Simulation summary

formula & space group & system & theory & remark & result & measured \\
\hline
Ca3Mn2O7 & Cmc21 & +1.5% uniaxial strain along [001] & r2SCAN & - & hole mass (harmonic mean over directions) 3.125 m_e; largest spin moment on one atom 2.770 μB; energy relative to the unstrained cell 1.322 meV/atom; uniaxial stress, positive in tension 2.765 GPa & - \\
AlGa3As2Sb2 & P1 & P1 order with 42% unlike pairs & PBE & - & calculated band gap 0.0 eV & - \\
orthorhombic SnWO5 & Amm2, No. 38 & - & r2SCAN & - & volume 14 Å³ per atom & - \\
Ir5B4 & P63/mmc & - & PET-OMAD-S (machine-learned potential) & - & volume 11 Å³ per atom & - \\
TaW & I41/amd & - & PBE & - & density 17.80 g/cm³; mean distance to the nearest neighbour 2.806 Å; lattice constant a 6.479 Å; lattice constant c 6.484 Å & - \\
LuGaO3 & P63/mmc & -1.2% uniaxial strain along [1-100] & MACE-MPA-0+D3(BJ) (machine-learned potential) & without LO-TO splitting & top optical phonon 680 cm⁻¹ & - \\
InGaAsSb & Pmm2 & - & PBE & - & lowest optical phonon at the zone centre (negative if imaginary) 49.01 cm⁻¹ & - \\
ZnCdO2 & P4/mmm & - & r2SCAN & - & energy of formation -1.3 eV per atom & - \\
orthorhombic PbHfS3 & Pnma, No. 62 & under uniaxial strain of -1% in the [010] direction & PBEsol & - & calculated band gap 1.1 eV & - \\
wurtzite cadmium telluride & P6_3mc, No. 186 & - & PET-MAD-S 1.6 (machine-learned potential) & - & elastic constant C44 10.96 GPa; Poisson's ratio (Hill average) 0.343; longitudinal speed of sound in a polycrystal 3.138 km/s; transverse speed of sound in a polycrystal 1.533 km/s; elastic Debye temperature 156.4 K & CdTe (F-43m): Poisson's ratio = 0.4; CdTe (cubic, F-43m): Debye temperature = 160 K; CdTe (zincblende, F-43m): longitudinal speed of sound = 3.4 km/s (300 K), transverse speed of sound = 1.7 km/s (300 K) \\
h-boron nitride & - & -1.2% equibiaxial strain in (0001) & LDA (VWN) & - & mean electron mass 0.51 electron masses & - \\
rhombohedral CuZnPb2O6 & R3, No. 146 & - & PBE & - & energy of formation -0.9 eV per atom & - \\
rock-salt TaC & Fm-3m & - & PBE & - & volume 11 Å³ per atom & volume = 11.04 Å³/atom (diffraction) \\
trigonal Fe2VF9 & P-3m1, No. 164 & - & PBE+U & - & net moment 0.0 μB per atom & - \\
alpha-Sn & Fd-3m & - & r2SCAN & - & volume 35 Å³ per atom & volume = 34.19 Å³/atom (diffraction) \\
NiAg & P-6m2 & - & PET-OMat-S (machine-learned potential) & - & lowest optical phonon at the zone centre (negative if imaginary) 96.30 cm⁻¹ & - \\